NaBaAgSnS4 [I-4] by SCAN+rVV10 → cell volume per atom 25.2 Å3/atom
Sn2GePb5 [Amm2] by r²SCAN → cell volume per atom 37.8 Å3/atom
orthorhombic Co2Pt2Ni [Imm2], (001) in-plane biaxial strain of -1.5% by EAM (force field) → cell volume per atom 12.3 Å3/atom
trigonal Zr3PtS6Se2 [P3m1] by rev-vdW-DF2 → cell volume per atom 22.6 Å3/atom
rhombohedral Al6MoO12 [R-3] by r²SCAN → cell volume per atom 9.0 Å3/atom
rhombohedral MgHg4S2Se3 [R3m], (0001) in-plane biaxial strain of -0.75% by GGA-PBEsol → cell volume per atom 26.8 Å3/atom
tetragonal NbTi4N5 [I4/mmm] by SevenNet-0 (machine-learned potential) → cell volume per atom 9.9 Å3/atom
monoclinic C6F4Cl2 [P2_1/c] by rVV10 → cell volume per atom 14.9 Å3/atom
monoclinic In2Ga2P3As [Pm] by r2SCAN+rVV10 → cell volume per atom 23.4 Å3/atom
orthorhombic ZrNb2C2 [Immm] by r²SCAN → cell volume per atom 14.2 Å3/atom
monoclinic Ir3RhAl4 [P2/m] by GGA-PBEsol → cell volume per atom 13.7 Å3/atom
Ca4N2ClI [R-3m] by PET-OMat-S+D3(BJ) (machine-learned potential) → cell volume per atom 20.4 Å3/atom
MgPtNiIn [F-43m] by vdW-DF3-opt2 → cell volume per atom 15.7 Å3/atom
tetragonal Ag8In [I4/mmm] by SOGGA11 → cell volume per atom 19.1 Å3/atom
trigonal ZnGeSe [P3m1] by r²SCAN → cell volume per atom 19.6 Å3/atom
triclinic C6H4ClNO2 [P1], pressurized to 4 GPa by PET-OMat-S+D3(BJ) (machine-learned potential) → cell volume per atom 9.2 Å3/atom; vs measured: C6H4ClNO2 (P1) at ambient pressure: volume = 11.08 Å³/atom (90 K, diffraction)